Within rev-vdW-DF2, WNbMo3 (R3m) (remark: doubtful: it includes the strain energy of another functional's geometry) is found to have an enthalpy of formation of -0.08 eV/atom.
Within rigid-ion Morse (force field), tin(IV) oxide (P4_2/nmc) is found to have an atomic volume of 11.8 Å^3/atom. Experiment gives SnO2 (P42/mnm) a volume of 11.92 Å³/atom (diffraction).
In1 Sb1 Te3 (Cmc2_1) was studied in r2SCAN+D3(BJ), where its softest optical mode frequency at q = 0 (negative if unstable) equals 33.49 cm-1.
Pt1 W1 Zr6 (I4/mmm) (at 3 GPa) was studied in optPBE-vdW, where its atomic volume equals 20.4 Å^3/atom.
Within DFT (PBEsol), Mo1 Nb6 (C2/m) is found to have a Debye temperature (elastic) of 254.2 K.
Au3 Cu2 Sn1 (C2/m) was studied in DFT (r2SCAN) (remark: doubtful: it relaxed to a cell whose proportions differ from the given one's by over 8%), where its bulk elastic modulus equals 83 GPa.
Within PET-MAD-S 1.6 (machine-learned potential), Cu1 V2 (P2_1/m) is found to have a softest optical mode frequency at q = 0 (negative if unstable) of 84.10 cm-1.
Within DFT (r2SCAN), Nb1 O4 Sr2 (I4/mmm) is found to have an enthalpy of formation of -3.04 eV/atom.